* strontium orthoborate (R$\bar{3}$c, No. 167): HSE computed min. direct gap 6.32 eV, computed band gap in the presence of spin-orbit coupling 6.29 eV
* Ti5Se4 (I4/m): r²SCAN crystallographic density D$_{x}$ 5.55 g cm⁻³, E$_{compound}$ − E$_{competing}$ phases -16 meV/atom, crystal binding energy relative to isolated atoms 4.90 eV per atom, DOS at E$_{F}$ 0.48 per eV per atom
* Sc$_{6}$Co$_{2}$Ga (Immm, No. 71): r²SCAN crystallographic density D$_{x}$ 4.34 g cm⁻³, E$_{compound}$ − E$_{competing}$ phases 28 meV/atom, crystal binding energy relative to isolated atoms 4.35 eV per atom, DOS at E$_{F}$ 0.74 per eV per atom
* Ti$_{3}$Si$_{2}$ (P6$_{3}$22, No. 182): r²SCAN atomic volume 15.2 Å3/atom
* CuFe$_{7}$Zr$_{8}$F$_{48}$ (C2/m, No. 12): r2SCAN+U enthalpy of formation -3.43 eV per atom
* Al$_{2}$(B$_{3}$O$_{7}$)(OH) (Pnma, No. 62): r²SCAN atomic volume 12.5 Å3/atom [observed: volume 12.45 Å³/atom (293 K, diffraction)]
* SrNb$_{3}$O$_{6}$ (P$\bar{6}$, No. 174): r²SCAN atomic volume 14.3 Å3/atom
* CsNi$_{4}$As$_{2}$ (R$\bar{3}$m, No. 166), (0001) slab: RPBE (remark: on (0001), next to As and Cs) dissociative adsorption barrier of gas-phase H$_{2}$ (RPBE) 1.09 eV, RPBE energy of the H$_{2}$ dissociation transition state relative to the gas-phase molecule and clean surface 1.09 eV, final-state energy E$_{FS}$ for H$_{2}$ dissociation (adjacent fragments, RPBE) 1.03 eV
* BaIn$_{3}$NbMo$_{11}$S$_{12}$ (Pm, No. 6): r2SCAN+rVV10 compression modulus 53 GPa
* Li$_{2}$Mg(CO$_{3}$)$_{2}$·2H$_{2}$O (P2$_{1}$/c, No. 14): r2SCAN+rVV10 atomic volume 8.1 Å3/atom
* K$_{2}$ZnTe$_{2}$ (P4$_{2}$/mcm, No. 132): r2SCAN+rVV10 G 9.6 GPa, E 24.9 GPa
* normal spinel magnesium gallate: HSE HSE06 conduction-band complexity factor 1, HSE06 electron effective mass along the lightest direction 0.31 m_0, largest principal electron effective mass (HSE06) 0.31 m_0, smallest HSE06-calculated vertical energy difference between the electron band and the next band near the CB edge 2.89 eV, assured HSE06 conduction-band complexity factor 1, assured electron DOS mass m$_{de}$ calculated with the HSE06 hybrid functional 0.31 m_0